crystal  symmetry  system  observed  method  remark  result
C10H4Bi2S2  P21/c  biaxial ε_∥ = +1%, (001) plane  -  r²SCAN+D3(BJ)  -  volume 14.4 Å³/atom
Cu3 O4 Pb1  Pc  -  -  GGA-PBEsol  -  mean density of states in a window of roughly ±0.4 eV centred on E_F 0.715 states/eV per atom; spin polarization around the Fermi energy -13.20 %; largest single-site spin moment (m_max) 0.292 μ_B
Hg1 Mg1 S3 Se1 Zn2  Cm  -  -  r²SCAN+rVV10  -  formation enthalpy -0.94 eV/atom
Co1 Ti2  I4/mmm  +2.4% uniaxial strain parallel to [110]  unstrained Co1 Ti2 (Fd-3m): volume 12.70 Å³/atom (diffraction)  HSE  -  volume 15.0 Å³/atom
In1 Ir4 Tl1 U4  P4/m  -  -  r²SCAN  doubtful  volume 21.3 Å³/atom
Pd1 Se3 Si1  C2/m  -1% uniaxial strain parallel to [100]  -  r²SCAN+rVV10  -  volume 23.8 Å³/atom
BaRuAs  P4/nmm  -  -  BEEF-vdW  -  formation enthalpy -0.65 eV/atom
Au4 S1 Se1  R-3m  -  -  HSE  doubtful: it includes the strain energy of another functional's geometry  formation enthalpy 0.34 eV/atom
Al12 Co1 Cu1  R-3  -  -  MACE-MPA-0 (machine-learned potential)  -  C44 28.92 GPa; ν_VRH 0.379; longitudinal sound velocity v_l (polycrystalline) 6.041 km/s; isotropic aggregate V_S 2.664 km/s; Debye temperature from elastic constants 361.2 K
As1 Bi2 Ga2 In2 Sb1  C2  -  -  GGA-PBEsol  -  formation enthalpy -0.03 eV/atom
Ba1 La1 N1 O1  R3m  -  -  MACE-MPA-0 (machine-learned potential)  -  formation enthalpy -1.96 eV/atom
Au1 Br6 Cu1  R-3  biaxial ε_∥ = -2%, (0001) plane  -  PET-OMat-S (machine-learned potential)  -  volume 28.0 Å³/atom
Mn1 Pt2 Zn1  R-3m  -  -  r²SCAN  -  magnetic moment per atom 0.00 μB per atom
tantalum pentoxide  C2/m  -  Ta2O5 (orthorhombic): band gap 4.1 eV  DD-RSH-CAM  -  calculated bandgap energy 6.25 eV
Ir1 Ru5  Cmmm  (001) biaxial strain, ε_∥ = -3%, ε_⊥ = 0  -  DFT-LDA  -  calculated bandgap energy 0.00 eV
C7H3F2N  P21/m  under 2 GPa pressure  C7H3F2N (P21/m) at ambient pressure: volume 11.80 Å³/atom (172 K, diffraction)  PET-OMAD-S+D3(BJ) (machine-learned potential)  -  volume 9.8 Å³/atom
S5 Sn1 Zn4  R-3m  -  -  vdW-DF-C09  -  formation enthalpy -0.72 eV/atom
PtNi3Cu3Al  R3m  -  -  DFT-LDA  doubtful: it includes the strain energy of another functional's geometry  formation enthalpy -0.16 eV/atom
Co4 Ir3 Rh1  P4mm  under 4.5 GPa pressure  -  GGA-PBEsol  -  magnetic moment per atom 0.68 μB per atom
monoclinic AgCNS  -  -  -  GGA-PBEsol  doubtful: it relaxed to a cell whose proportions differ from the given one's by over 8%  electron effective mass 0.56 m₀
RbTe  Pbam  -  -  HSE  -  calculated minimum direct energy gap 1.724 eV
Ge1 Sc4 Se7  P-3m1  +2.25% uniaxial strain parallel to [11-20]  -  DFT-LDA  -  strain energy per atom 2.918 meV atom⁻¹; uniaxial tensile stress (negative in compression) 2.009 GPa
ZrNbTa2Ge2  P4mm  -  -  PET-OMat-S (machine-learned potential)  -  Hill shear modulus 44.81 GPa; E_Hill 123.0 GPa; C11 203.8 GPa; C12 199.2 GPa; C13 80.90 GPa; C33 318.7 GPa
Ir1 O8 Ti2 W1  Cmm2  -  -  r²SCAN  -  longest Ti–X distance (X = first-shell neighbor) 2.056 Å
Br3 Li1 Na2 O3 W1  R3  -  -  GGA-PBEsol  -  electron effective mass 1.28 m₀
Mn1 Nb15  Cmmm  -  -  SOGGA  -  calculated bandgap energy 0.00 eV
Mn3AsCl2Br  Pm  -  -  DFT-LDA  -  calculated bandgap energy 0.00 eV
Hf3Ti3CN2  P31m  -  -  r²SCAN  -  calculated bandgap energy 0.00 eV
C5H13Cl3N2Mg  P21  -  -  optB88-vdW  -  calculated bandgap energy 5.52 eV
Hf1 N8 Si5  I-4  biaxial ε_∥ = +2%, (001) plane  -  evGW0@r²SCAN  -  calculated bandgap energy 5.00 eV
Al1 Cr2 O6 Sc1  R3  ε = +1.6% along [0001], all other strain components zero  -  HSE  -  magnetic moment per atom 0.60 μB per atom
Ag2 Se2 Si1 Te2 Zn1  C2  -  -  HSE  -  volume 27.1 Å³/atom